crystal, symmetry, case, theory, remark, result, experimental value
LiGaMo2O8, P-1, -2.4% biaxial strain in the (010) plane, DFT-r2SCAN, -, calculated minimum vertical band gap 3.721 eV, -
trigonal AlBNSb, P3m1, -, optB88-vdW, doubtful: it includes the strain energy of another functional's geometry, E_f 0.04 eV/atom, -
cubic GaTe, Pm-3m, -, DFT-PBE, -, average Fermi velocity 8.528 10⁵ m/s, -
hexagonal Cd2MgS3, P6_3mc, 4.5 GPa, DFT-r2SCAN, -, calculated Eg 2.31 eV, -
Ni3P, Pm-3m, -, DFT-PBEsol, -, density ρ 8.371 g/cm^3; average nearest-neighbor distance 2.440 Å; unit cell dimension a 3.450 Å; average distance from the P site to its 12 nearest neighbors 2.440 Å, "Ni3P (Fe3P type, I-4): density = 7.7 g/cm³ (298 K)"
hexagonal ordered W0.75Mo0.25O2, P-6m2, -, rVV10, -, density ρ 9.161 g/cm^3; average nearest-neighbor distance 2.063 Å; unit cell dimension a 2.856 Å; c-axis lattice parameter 19.90 Å; average distance from the O site to its 3 nearest neighbors 2.063 Å, -
SnSiO4, Cmmm, +1% uniaxial strain along [100], GW (G0W0@LDA), -, calculated Eg 3.74 eV, -
monoclinic Cd2ZnMg3S3Se3, Cm, +3% [010] uniaxial strain, DFT-r2SCAN, -, unit cell dimension a 7.025 Å; unit-cell parameter b 12.74 Å; c-axis lattice parameter 7.004 Å; density ρ 3.881 g/cm^3; average nearest-neighbor distance 2.463 Å; minimum first-shell coordination distance d_min of S 2.372 Å, -
hexagonal Bi2Re3S3, P-62m, -, PET-OMAD-S (machine-learned potential), -, polycrystalline shear modulus in the Voigt-Reuss-Hill approximation 40.30 GPa; VRH Young's modulus 107.5 GPa; elastic stiffness c11 271.4 GPa; elastic stiffness c12 149.6 GPa; elastic stiffness c13 109.0 GPa; elastic stiffness c33 78.65 GPa, -
SbGaSe2Te, Cm, +1% biaxial strain in the (100) plane, PBE+D3(BJ), -, longest Sb bond length in the first coordination shell 3.075 Å; perpendicular strain ε⊥ along the (100) normal -1.240 %, -
hexagonal-diamond Ge, P63/mmc, -2.4% biaxial strain in the (10-10) plane, optB86b-vdW, -, energy relative to the unstrained structure 12.73 meV per atom; mean in-plane normal stress in the tension-positive convention -3.565 GPa, -
hexagonal GaLiGe, P6_3mc, +2% biaxial (0001) strain at constant perpendicular cell length, rSCAN, -, electronic DOS in a window of about ±0.2 eV centered on the Fermi energy 0.042 states/eV per atom; energy relative to the unstrained structure 7.052 meV per atom; mean in-plane normal stress in the tension-positive convention 3.127 GPa, -
KTi2CP, P4mm, -, PET-OMAD-S (machine-learned potential), -, elastic stiffness c11 108.9 GPa; elastic stiffness c12 68.91 GPa; elastic stiffness c13 18.54 GPa; elastic stiffness c33 58.73 GPa; elastic stiffness c44 -0.26 GPa, -
Ti3C2Al, P63/mmc, -, DFT (LDA), doubtful: it includes the strain energy of another functional's geometry, E_f -0.83 eV/atom, -
orthorhombic Ir2RuWO8, Cmmm, (010) in-plane biaxial strain of +0.5%, PET-OMat-S (machine-learned potential), -, mean atomic volume 11.2 Å³/atom, -
tetragonal GaTlSeTe, P4/mbm, -, DFT (LDA), -, relative energy vs. Fmmm ordering -6.203 meV per atom, -
hexagonal ReSTe, P6_3mc, -, DFT (LDA), without LO-TO splitting, highest-frequency Γ mode without LO–TO splitting 387 cm-1, -
zinc-blende CdS, F-43m, +2% [001] uniaxial strain, Stillinger-Weber (force field), -, mean atomic volume 25.1 Å³/atom, unstrained CdS (F-43m): volume = 24.81 Å³/atom (diffraction)
monoclinic CdPTe3, C2/m, -, PBE+D3(BJ), -, mean atomic volume 29.9 Å³/atom, -
orthorhombic TiGe3O8, Pmmm, -, SevenNet-0 (machine-learned potential), -, E_f -2.00 eV/atom, -
tetragonal IrLaSi3, I4mm, (001) in-plane biaxial strain of -2%, DFT-PBEsol, -, mean atomic volume 17.3 Å³/atom, unstrained IrLaSi3 (I4mm): volume = 18.04 Å³/atom (diffraction)
Cu2PtNi, P3m1, -, SevenNet-0 (machine-learned potential), -, bulk modulus K 173 GPa, -
cubic IrTe2, Pa-3, -, MS2, -, electronic DOS in a window of about ±0.4 eV centered on the Fermi energy 0.667 states/eV per atom, -
orthorhombic Ni4La3Si4, Immm, -, DFT-PBE, -, highest spin moment of any atom 0.000 μ_B, -
hexagonal InTa2C, P6_3/mmc, -, WC, -, mean atomic volume 15.4 Å³/atom, -
hexagonal TiS, P-6m2, -1% [0001] uniaxial strain, DFT-PBE, -, mean atomic volume 14.8 Å³/atom, unstrained TiS (R-3m): volume = 14.86 Å³/atom (diffraction)
EuHo2SSe3, Pnma, -, PBE+U, -, unit cell dimension a 12.17 Å; unit-cell parameter b 4.090 Å; c-axis lattice parameter 14.90 Å, -
ZnSnO3, R3c, -, rigid-ion Morse (force field), -, total energy with respect to the Cm structure -247.7 meV per atom, -
hexagonal NbYSe4, P-6m2, -, PBE+D3(BJ), -, mean atomic volume 23.9 Å³/atom, -
CsCl-type RhIn, Pm-3m, -, DFT-PBEsol, -, electronic DOS in a window of about ±0.2 eV centered on the Fermi energy 0.552 states/eV per atom; average Fermi velocity 3.834 10⁵ m/s, -
willemite-II Si3N4, -, -, DFT-r2SCAN, doubtful: it includes the strain energy of another functional's geometry, E_f -1.18 eV/atom, "Si3N4 (β, P63): formation enthalpy = -827.8 kJ/mol, or -1.226 eV/atom"
GeSiN2O, Cc, "+3% biaxial strain in the (010) plane, other dimensions held", DFT (LDA), -, hole effective mass (harmonic mean over directions) 2.551 m0, -